At the r²SCAN+rVV10 level, LiInF4 (space group Pbcn) shows a calculated band-gap energy of 5.18 eV. According to DFT (r2SCAN), Hf2Ni2Pb (space group Cmmm) has an E_f of -0.41 eV atom⁻¹. According to HSE06, with the vacuum from r²SCAN+rVV10, the (0001) facet of ZrNCl (zirconium chloronitride) (space group R-3m) has a HSE06 depth of the valence band maximum below the vacuum level of 7.26 eV and a HSE06 electron affinity of the most stable surface of 4.52 eV. According to VASP (PBE, full mesh), S–Ga in Si (thickness 4 µm, doping 1E15 cm-3) has an E_t − E_v of the first level of 0.791 eV, a last defect level's depth below E_c of 0.363 eV and a dark current density (log10) of -18.2 A/cm². At the DFT (PBEsol) level, the 1:1:1 H/I/SH-terminated Si(111) surface (ε = −2.5%) shows an E_graft of -0.379 eV per site. According to r²SCAN+rVV10, Ni3Ag2Ge (space group P-1) (no spin) has a density of 9.74 g/cm^3, an atomization energy per atom of 4.24 eV atom⁻¹ and a DOS at E_F of 0.457 per eV per atom. At the r²SCAN+rVV10 level, Zr2TeO6 (space group C2/c) shows a density of 5.92 g/cm^3 and an atomization energy per atom of 6.21 eV atom⁻¹. According to r²SCAN+rVV10, CsCuH2S2 (space group P21/c) has a density of 3.08 g/cm^3, a decomposition energy ΔE_d (compound minus competing phases) of 63 meV atom⁻¹ and an atomization energy per atom of 3.16 eV atom⁻¹. At the DFT code (r²SCAN) level, magnesium-doped Cu2O with a dopant concentration of 10^18 cm⁻³, grown at 700 °C and anion share 1 shows a log10 hole carrier concentration (cm-3) of 19.39. At the DFT (r2SCAN) level, NpO3 (space group P4/mmm) shows a net magnetization of 0.00 Bohr magnetons per atom. According to VASP (PBE+U), Ag(100)|NiO|NiO|NiO at +1.3% strain has an E_vac − E_F of 3.58 eV, an energy of ordering of 56.9 meV and an interfacial work of separation of 0.474 J/m². At the DFT (PBE) level, MnP-type tungsten monophosphide (space group Pnma) shows a volume of 14.7 Å^3/atom. When it is measured, the volume is 14.39 Å³/atom (diffraction). At the DFT (r2SCAN) level, Lu2NiIr (space group Fm-3m) shows a net magnetization of 0.00 Bohr magnetons per atom. At the r²SCAN+rVV10 level, ThCr2Si2-type BaRh2As2 shows a volume of 21.1 Å^3/atom. According to DFT (PBE), RbPa2As3 (space group P-3m1) has a density of 7.38 g/cm^3, a decomposition energy ΔE_d (compound minus competing phases) of 9 meV atom⁻¹, an atomization energy per atom of 4.79 eV atom⁻¹ and a DOS at E_F of 1.09 per eV per atom. According to DFT (PBE), the HS–Si–O–Si(NH)–OH surface dimer under +0.5% strain has an energy cost of strain and steric crowding of 0.61 eV per dimer and an ionisation energy I of 4.86 eV.